With optB88-vdW, we obtain for CaFCl (P4/nmm, #129) (-0.75% biaxial strain in the (001) plane) a theoretical smallest valence-to-conduction band gap at the same k-point of 5.783 eV.
With PBE0@PBE, we obtain for SnSrO2 (P4mm, #99) a theoretical smallest valence-to-conduction band gap at the same k-point of 2.386 eV.
Calculations on a sheet of BiSb3Te6 (+1% biaxial strain in its plane) with PBE+D3(BJ) yield a theoretical smallest valence-to-conduction band gap at the same k-point of 0.945 eV.
Calculations on AgInI2 (I4/mcm) (+1% biaxial strain in the (110) plane) with HSE06@PBE yield a theoretical smallest valence-to-conduction band gap at the same k-point of 1.359 eV.
With PBE+D3, we obtain for thortveitite-type indium germanate (C2/m, #12) (+1.2% biaxial strain in the (010) plane) a theoretical smallest valence-to-conduction band gap at the same k-point of 1.604 eV. When unstrained In2Ge2O7 (C2/m) is measured, the band gap is 4.43 eV.
Calculations on an ultrathin sheet of AgP2BiSe6 (+3% biaxial strain in its plane) with HSE06@PBE yield a theoretical smallest valence-to-conduction band gap at the same k-point of 2.348 eV.
With HSE06+D3(BJ), we obtain for ordered Hf0.5Zr0.5O2 (P-4m2, #115) (+2.4% biaxial strain in the (001) plane, other dimensions held) a theoretical smallest valence-to-conduction band gap at the same k-point of 5.678 eV.
Calculations on Zn2MgO3 (P-3m1, #164) with HSE06@PBE yield a theoretical smallest valence-to-conduction band gap at the same k-point of 3.744 eV. Measurements on Zn2MgO3 (alloy, P63mc) find a band gap of 3.99 eV (film, optical transmission).
Calculations on SnTiS4 (I-4m2, #119) (at 1.5 GPa) with vdW-DF-C09 (remark: doubtful: it relaxed to a cell whose proportions differ from the given one's by over 8%) yield a theoretical smallest valence-to-conduction band gap at the same k-point of 0.435 eV.
Calculations on Ge2As2Te5 (P-3m1, #164) (+2% biaxial strain in the (0001) plane, other dimensions held) with HSE06@PBE yield a theoretical smallest valence-to-conduction band gap at the same k-point of 0.636 eV.
With HSE06@PBE, we obtain for ordered Mg0.5Cd0.25Hg0.25Te (Cm, #8) (+1.5% biaxial strain in the (001) plane) a theoretical smallest valence-to-conduction band gap at the same k-point of 1.665 eV.
With GW (G₀W₀@PBE), we obtain for zinc-blende CdTe (F-43m) (+0.5% uniaxial strain along [111]) a theoretical smallest valence-to-conduction band gap at the same k-point of 1.442 eV. Experiment gives unstrained CdTe (sphalerite, F-43m) a band gap of 1.5 eV (at Γ).